DFT results

With TASK, we obtain for HgSnS2 [Amm2] (on the lattice of PbSnS2) a near-Fermi-level density of states (DOS, window half-width ≈ 0.2 eV) of 0.296 states/eV per atom and an average v<sub>F</sub> of 4.844 10⁵ m/s.

With rev-vdW-DF2, we obtain for Ta<sub>2</sub>GaSe<sub>2</sub> [R-3m] (+1.5% (0001) biaxial strain) an average volume per atom of 20 Å^3/atom.

With SOGGA, we obtain for Fe6Al2O [Fm-3m] (spins parallel) a net magnetic moment μ of 0.9 μB/atom.

Calculations on ScAlO3 [R-3] with MACE-MPA-0 (machine-learned potential) yield an average volume per atom of 10 Å^3/atom. Experiment gives ScAlO3 (Pnma) a volume of 9.30 Å³/atom (diffraction).

Calculations on C<sub>10</sub>Br<sub>22</sub> [P-1] with HSE06+D3(BJ) yield a ν<sub>H</sub> of 0.299.

Calculations on LaCu<sub>3</sub>As<sub>2</sub> [P-3m1] with vdW-DF (remark: doubtful: it includes the strain energy of another functional's geometry) yield an E<sub>form</sub> of -0.4 eV atom⁻¹.

Calculations on SrGa2As2 [P63/mmc] with optB88-vdW (remark: without LO-TO splitting) yield a highest optical phonon frequency at Γ of 272 1/cm.

With PET-OMat-S (machine-learned potential), we obtain for SrCaAu<sub>2</sub>Pb<sub>2</sub> [P-3m1] a B<sub>0</sub> of 39 GPa.

With r2SCAN, we obtain for Ag3In5 [Pmmm] an average volume per atom of 22 Å^3/atom.

Calculations on ScSiNO<sub>2</sub> [Imma] (at the lattice parameters of LuSiNO<sub>2</sub>) with TM yield a theoretical direct band gap of 1.431 eV.

With MACE-MPA-0 (machine-learned potential), we obtain for PtNi<sub>4</sub> [Immm] (remark: without LO-TO splitting) a highest optical phonon frequency at Γ of 236 1/cm.

With PBEsol, we obtain for La<sub>5</sub>AgSe<sub>8</sub> [I-4] an average volume per atom of 25 Å^3/atom.